Simulation summary

Calculations on Bi on the Sn site (BiSn) in Ca4SnP (No. 123) (1 out of 4) with LDA yield a D(E) averaged from about 0.4 eV below to about 0.4 eV above EF of 0.574 states/eV per atom.
With PBEsol, we obtain for Ti4Mo5 (No. 139) an atomic volume of 15.5 Å^3/atom.
Calculations on BaAl2B2O7 (No. 155) with AM05 yield a calculated band-gap energy of 4.96 eV. In the lab, it shows an optical gap of 6.19 eV.
Calculations on a film with its surfaces parallel to the (010) planes of MgCdHgS3 (thickness ≈ 8 Å, indexed as {100} in the underlying tetragonal cell) with PBEsol yield a calculated band-gap energy of 1.54 eV.
With SevenNet-l3i5 (machine-learned potential), we obtain for CaMgCu (P-62m) an atomic volume of 23.0 Å^3/atom.
With r2SCAN, we obtain for Y8CoAg2 (No. 12) an optical reflectance for 589 nm light of 50.81 %, a refractive index at a wavelength of 589 nm of 2.624, an optical extinction coefficient at a wavelength of 589 nm of 2.864, a refractive index at a wavelength of 193 nm of 1.081 and an optical extinction coefficient at a wavelength of 193 nm of 1.472.
Calculations on DyNiSb2 (No. 129) with HISS yield a D(E) averaged from about 0.2 eV below to about 0.2 eV above EF of 0.392 states/eV per atom, an electron spin polarization in an energy window around EF of -6.91 % and a maximum local spin moment of 5.053 μB.
With PBEsol+DMFT, we obtain for PdNi2InSb (P3m1) a largest persistent d-electron local moment in the paramagnet of 0.096 μB, a largest instantaneous d-shell magnetic moment of 0.982 μB and a mass enhancement factor of 1.284.
Calculations on Zn substituting for As (site 1 of 3) in Ba2AuCu3As4 (C222) (1 in 12) with r2SCAN yield a substitutional energy of 0.58 eV.
Calculations on MnFe3 (P4/mmm) with rev-vdW-DF2+SOC yield a D(E) averaged from about 0.4 eV below to about 0.4 eV above EF of 1.138 states/eV per atom, a maximum local spin moment of 2.233 μB and a maximum magnitude of the site-projected orbital moment of 0.050 μB.
Calculations on VNi2Zn (No. 123) with r2SCAN yield a lattice parameter a of 2.567 Å and a unit-cell edge length c of 7.030 Å.
With SOGGA, we obtain for In on the Sn site (InSn) in a sheet of SnAt2 (1 out of 12) an ionization potential of 4.83 eV.
Calculations on Fe on the Co site (FeCo) (site 1 of 3) in Co7B3 (No. 186) (1 out of 28) with BEEF-vdW (remark: doubtful: it includes the strain energy of another functional's geometry) yield a substitutional energy of -0.12 eV.
Calculations on Mg2ZrIr3 (Cmmm) with optB88-vdW yield a D(E) averaged from about 0.4 eV below to about 0.4 eV above EF of 0.285 states/eV per atom.
Calculations on the (100) facet of SrZnOTe (No. 36) (d_slab = 8.5 Å) with PBEsol yield a calculated lowest direct band-gap energy E_dir of 2.237 eV.
With rev-vdW-DF2, we obtain for a neutral Ba vacancy (9-fold site) in Ba3Ti2O6 (I4/mmm) (44-atom cell) a D(E) averaged from about 0.4 eV below to about 0.4 eV above EF of 0.364 states/eV per atom.
Calculations on the (010) facet of Tl2PdClBr3 (No. 38) (d_slab = 10.1 Å) with r2SCAN yield an E_vac − E_CBM of 4.11 eV.
Calculations on the (100) surface of YAgSe2 (P-421m) (13.2 Å film) with r2SCAN yield a specific surface energy of 0.56 J m⁻².
Calculations on SnGe7C2 (No. 119) with HISS (remark: doubtful) yield a D(E) averaged from about 0.2 eV below to about 0.2 eV above EF of 0.160 states/eV per atom.
Calculations on the (11-20) facet of AgCuAl4 (No. 156) (d_slab = 8.5 Å) with r2SCAN yield an E_vac − EF of 4.04 eV.
With r²SCAN+rVV10, we obtain for the (11-20) surface of Mn2SnF6 (P-31m) (11.1 Å film) a magnetization M of 1.11 μB per atom.
With HSE06, we obtain for Re substituting for Ga in chalcopyrite CuGaS2 (I-42d) (1 in 8) a calculated widest DOS gap near the Fermi level EF of 1.347 eV and a calculated energy of the lowest unoccupied state relative to the highest occupied state of 1.347 eV. In the lab, undoped CuGaS2 (chalcopyrite, I-42d) shows a band gap of 2.5 eV.
Calculations on the (11-20) surface of 1T-PdSe2 (P-3m1) (5.6 Å film) with LDA yield an E_vac − EF of 5.62 eV. Experiment gives PdSe2 (puckered pentagonal layered, Pbca) a work function of 4.88 eV (film, 20 layers, Kelvin probe force microscopy).
With r2SCAN, we obtain for Cu on the Cd site (CuCd) in CdZn3S3Se (No. 28) (1 out of 4) a lattice parameter a of 7.832 Å, a unit cell dimension b of 7.812 Å, a unit-cell edge length c of 5.536 Å, a ⟨dNN⟩ (dopant site, 4-fold coordination) of 2.322 Å and a change in cell volume per atom of -2.408 %.
With r2SCAN, we obtain for Li2MgCoF6 (No. 146) a lattice parameter a of 5.050 Å and a unit-cell edge length c of 13.70 Å.
With r²SCAN+rVV10, we obtain for neutral O at an interstitial site (O_i) in V2ReMoS8 (No. 25) (cell size N_atoms = 24) a greatest distance moved by any host atom of 0.628 Å.
Calculations on C40 VSi2 (No. 180) with OFR2 yield a D(E) averaged from about 0.4 eV below to about 0.4 eV above EF of 0.458 states/eV per atom.
Calculations on Cs3K2NaP3H3 (No. 146) with PET-MAD-S 1.6+D3(BJ) (machine-learned potential) yield a modulus of rigidity (Hill average) of 9.12 GPa, a VRH Young's modulus of 22.60 GPa, a Γ-point frequency of the computational cell's topmost phonon branch of 2189 cm-1, a mixing energy relative to CsNaPH and CsKPH in the P3m1 structure of -2.930 meV atom⁻¹, a Poisson's ratio (Voigt–Reuss–Hill average) of 0.238 and an isotropic aggregate VP of 3.026 km/s.
Calculations on Al2GeTe (No. 122) with PBEsol yield a C13 of 40.25 GPa, a C33 of 82.48 GPa, a C44 of 36.50 GPa, a Poisson's ratio (Voigt–Reuss–Hill average) of 0.273, an isotropic aggregate VP of 4.815 km/s and a vt (polycrystal) of 2.689 km/s.
Calculations on the (001) facet of La2Sb (No. 62) (d_slab = 10.5 Å) with HSE06 yield a calculated band-gap energy of 0.00 eV. Experiment gives bulk La2Sb (I4/mmm) a band gap of 0 eV (a metal, no gap).
With r2SCAN, we obtain for TaTiVSnS8 (No. 10) a calculated band-gap energy of 0.00 eV.
With rVV10, we obtain for Ti2NbCN2 (No. 107) a D(E) averaged from about 0.2 eV below to about 0.2 eV above EF of 0.331 states/eV per atom.